tetragonal Ti2FePdSb2 (space group I-42d, No. 122), at 2.5 GPa
functional: PET-OMAD-S (machine-learned potential)
mean atomic volume: 17.5 A^3/atom

C4H24Cl2N8NiO8Se4 (space group P-1)
functional: HSE06
theoretical electronic band gap: 4.09 eV

cubic AlPd3 (space group Pm-3m, No. 221)
functional: PBEsol
E_form: -0.63 eV per atom

AgCu4In3 (space group P3m1)
functional: PBEsol
mean atomic volume: 16.7 A^3/atom

tetragonal ScRhAuSn (space group I-4m2, No. 119)
functional: LAK
theoretical electronic band gap: 0.00 eV

tetragonal Fe7Ru3PdNi3 (space group P4mm, No. 99)
functional: r2SCAN
remark: doubtful
DOS within ~0.4 eV of EF: 0.878 states/eV per atom
spin polarisation of the electronic states near the Fermi level: -29.25 %
largest atomic spin magnetic moment: 3.106 μB

rhombohedral NaScO2 (space group R-3m, No. 166)
functional: HSE06
crystal density: 2.948 g/cc
average nearest-neighbor distance ⟨dNN⟩: 2.105 Å
a-axis lattice constant: 3.214 Å
c lattice constant: 18.88 Å
Na-site bond length averaged over the 2 nearest neighbours: 2.095 Å
lab value: a = 3.166, c = 16.27 Å (diffraction)

MnB4 (space group Pnnm), +1.5% uniaxial strain along [100]
functional: PBEsol
DOS within ~0.2 eV of EF: 0.207 states/eV per atom
spin polarisation of the electronic states near the Fermi level: -8.26 %
largest atomic spin magnetic moment: 0.526 μB
E_strain: 2.134 meV per atom
longitudinal stress in uniaxial tension (+) or compression (−): 7.221 GPa

monoclinic Cd3ZnTe4 (space group C2/m, No. 12)
functional: PBEsol
DOS within ~0.2 eV of EF: 0.489 states/eV per atom

rhombohedral Ba2TlNbO6 (space group R-3, No. 148)
functional: LDA
theoretical electronic band gap: 2.29 eV

cubic Ba2MgSO6 (space group Fm-3m, No. 225)
functional: PBEsol
remark: without LO-TO splitting
ω_max(Γ): 679 1/cm

C7H10NO5P (space group P-1), at 2 GPa
functional: r²SCAN+D3(BJ)
volume change: -8.814 %